DFT results

DFT-PBEsol predicts that tetragonal In₂GaPAs₂ (space group P-4m2, No. 115) ((001) plane strained biaxially by -1%) has a mean atomic volume of 25.1 Å3/atom. MACE-MPA-0 (machine-learned potential) predicts that hexagonal HfMoN₂ (space group P-6m2, No. 187) ((10-10) plane strained biaxially by -0.8%) has a mean atomic volume of 10.9 Å3/atom. PET-OMAD-S (machine-learned potential) predicts that monoclinic ZrGeSi₂O₈ (space group C2/m, No. 12) ((001) plane strained biaxially by +1.6%) has a mean atomic volume of 9.6 Å3/atom. TPSS predicts that trigonal WSiC₂ (space group P3m1, No. 156) has a mean atomic volume of 11.7 Å3/atom. DFT-r2SCAN gives B2 TiPd a mean atomic volume of 15.8 Å3/atom. When it is measured, the volume is 16.08 Å³/atom (diffraction). rVV10 gives trigonal Ga₂AlN₃ (space group P3m1, No. 156) a mean atomic volume of 11.6 Å3/atom. DFT (LDA) predicts that rhombohedral Co₂PF (space group R-3m, No. 166) has a mean atomic volume of 9.8 Å3/atom. GFN1-xTB (tight binding) gives tetragonal Al₄PAs₃ (space group I-42m, No. 121) a mean atomic volume of 21.5 Å3/atom. MACE-MPA-0 (machine-learned potential) gives rhombohedral Ti₂PtNiSn₂ (space group R3m, No. 160) a mean atomic volume of 18.9 Å3/atom. GFN1-xTB (tight binding) gives 2H-NbS2 (space group P63/mmc) (at 8 GPa) a mean atomic volume of 14.6 Å3/atom. DFT-PBEsol predicts that Ga2Al2GeO8 (space group Cm) (-2% uniaxial strain along [001]) has a mean atomic volume of 10.4 Å3/atom. PET-OMat-S (machine-learned potential) predicts that PtNiCu2Al4 (space group Pmm2) has a mean atomic volume of 13.4 Å3/atom.